{"compound": "BrI", "space_group": "Cmcm", "system": "-3% biaxial strain in the (001) plane, other dimensions held", "method": "rev-vdW-DF2", "remark": "doubtful: it relaxed to a cell whose proportions differ from the given one's by over 8%", "hole mass (harmonic mean over directions) [m_e]": 0.370, "energy relative to the unstrained cell [meV/atom]": 5.911, "mean in-plane stress, positive in tension [GPa]": -0.815}
{"compound": "BaMg2Si2O7", "space_group": "C2/c, monoclinic", "system": "uniaxial strain ε = +2% along [100]", "method": "AK13", "remark": "doubtful", "hole mass (harmonic mean over directions) [m_e]": 7.046}
{"compound": "Au2Bi2O2SSe", "space_group": "P4mm, tetragonal", "method": "TASK", "hole mass (harmonic mean over directions) [m_e]": 0.416}
{"compound": "LiNbIrIn", "space_group": "F-43m", "method": "LDA (VWN)", "hole mass (harmonic mean over directions) [m_e]": 0.242}
{"compound": "C6H4BrNO", "space_group": "P21", "method": "HLE16", "remark": "doubtful", "hole mass (harmonic mean over directions) [m_e]": 5.276}
{"compound": "NaAg3HfS4", "space_group": "Ima2", "method": "PBEsol", "hole mass (harmonic mean over directions) [m_e]": 1.419, "energy relative to the P-43m order [meV/atom]": 90.31}
{"compound": "SrCu2S2", "space_group": "I4/mmm, tetragonal", "method": "rMGGAC", "hole mass (harmonic mean over directions) [m_e]": 1.445}
{"compound": "KCO2H", "space_group": "Cmcm, orthorhombic", "system": "+2% biaxial strain in (100), no Poisson relaxation", "method": "optPBE-vdW", "remark": "doubtful", "hole mass (harmonic mean over directions) [m_e]": 3.059}
{"compound": "Lu2CrAlO6", "space_group": "P4/mmm", "method": "r2SCAN+rVV10", "remark": "not the ground state", "hole mass (harmonic mean over directions) [m_e]": 1.504, "largest spin moment on one atom [μB]": 2.384}
{"compound": "ordered Sr0.5Ca0.5S2", "space_group": "P4/nbm, tetragonal", "method": "BLYP+D3", "hole mass (harmonic mean over directions) [m_e]": 0.481}
{"compound": "MgC2", "space_group": "P42/mnm, tetragonal", "method": "PBEsol", "hole mass (harmonic mean over directions) [m_e]": 1.416}
{"compound": "C18H4Br4N4S4", "space_group": "P-1, triclinic", "system": "under an applied pressure of 2 GPa", "method": "r2SCAN+SOC", "hole mass (harmonic mean over directions) [m_e]": 1.249}
{"compound": "chalcopyrite CuGaS2", "system": "uniaxial strain ∥ [100]: +1.5%, transverse dimensions constant", "expt.": "unstrained CuGaS2 (I-42d): hole mass 0.69 m_e (single crystal, Hall-effect analysis)", "method": "PBEsol", "hole mass (harmonic mean over directions) [m_e]": 0.334, "uniaxial stress, positive in tension [GPa]": 1.738}
{"compound": "SnHg4SeTe4", "space_group": "Imm2", "method": "r2SCAN+rVV10", "hole mass (harmonic mean over directions) [m_e]": 1.444}
{"compound": "2H-WSe2", "space_group": "P63/mmc, hexagonal", "system": "sheared by +2.25% between the [11-20] and [1-100] axes", "expt.": "WSe2 (1H monolayer, P63/mmc): hole mass 0.4 m_e (monolayer, doped, scanning SET compressibility)", "method": "TASK", "hole mass (harmonic mean over directions) [m_e]": 0.784}
{"compound": "C4H12F4O2Se2Sn2", "space_group": "P-1, triclinic", "system": "uniaxial strain ε = +2.4% along [100]", "method": "rVV10", "hole mass (harmonic mean over directions) [m_e]": 2.467, "energy relative to the unstrained cell [meV/atom]": 0.243, "uniaxial stress, positive in tension [GPa]": 0.268}
{"compound": "C4H6Cl10Si4", "space_group": "P-1, triclinic", "system": "under an applied pressure of 4 GPa", "method": "LDA", "hole mass (harmonic mean over directions) [m_e]": 1.591}
{"compound": "Na3AsSe3", "space_group": "R3c, rhombohedral", "method": "r²SCAN", "hole mass (harmonic mean over directions) [m_e]": 1.265}
{"compound": "Pb2CdSn3S6", "space_group": "C2/m", "method": "WC", "remark": "doubtful", "hole mass (harmonic mean over directions) [m_e]": 0.206}
{"compound": "Ca3SiN3", "space_group": "R-3", "system": "on the lattice of Sr3SiN3", "method": "PBEsol", "hole mass (harmonic mean over directions) [m_e]": 0.762}
{"compound": "ordered Ga0.75Al0.25N", "space_group": "Cm, monoclinic", "method": "PBEsol", "hole mass (harmonic mean over directions) [m_e]": 0.493}
{"compound": "rock-salt BaO", "space_group": "Fm-3m, cubic", "system": "sheared by +1.5% between the [001] and [110] axes", "method": "LDA", "remark": "doubtful", "hole mass (harmonic mean over directions) [m_e]": 0.935}
{"compound": "HfWO5", "space_group": "Cm, monoclinic", "method": "r²SCAN", "remark": "doubtful", "hole mass (harmonic mean over directions) [m_e]": 5.811}
{"compound": "BeMg3S2Se2", "space_group": "R3m, rhombohedral", "method": "rSCAN", "hole mass (harmonic mean over directions) [m_e]": 0.640}
{"compound": "α-Ga2O3", "space_group": "R-3c", "method": "r²SCAN", "hole mass (harmonic mean over directions) [m_e]": 1.368}
{"compound": "C14H4I6N4", "space_group": "P-1, triclinic", "method": "LDA", "remark": "doubtful", "hole mass (harmonic mean over directions) [m_e]": 2.390}
{"compound": "Rb2NaTa3O9", "space_group": "P-3m1, trigonal", "system": "in the K2NaTa3O9 lattice", "method": "TASK", "remark": "doubtful", "hole mass (harmonic mean over directions) [m_e]": 1.472}
{"compound": "C10H24Cu2N4O8", "space_group": "P-1", "method": "HSE12s", "remark": "not the ground state; doubtful", "hole mass (harmonic mean over directions) [m_e]": 2.528}
{"compound": "Zn3SnHg2S6", "space_group": "P1, triclinic", "method": "PBEsol", "remark": "doubtful", "hole mass (harmonic mean over directions) [m_e]": 1.323}
{"compound": "tetragonal SrTiO3", "space_group": "I4/mcm, tetragonal", "system": "under an applied pressure of 3 GPa", "method": "HSE06", "remark": "doubtful", "hole mass (harmonic mean over directions) [m_e]": 1.147}
{"compound": "C8H18N2Te4", "space_group": "C2/m, monoclinic", "system": "+1.5% isotropic strain within the (100) plane", "method": "r2SCAN+D3(BJ)", "hole mass (harmonic mean over directions) [m_e]": 1.157}
{"compound": "C8H6N2O2S4", "space_group": "P-1, triclinic", "system": "under an applied pressure of 1 GPa", "method": "r2SCAN+D3(BJ)", "remark": "doubtful: the cell isn't fully relaxed", "hole mass (harmonic mean over directions) [m_e]": 0.666}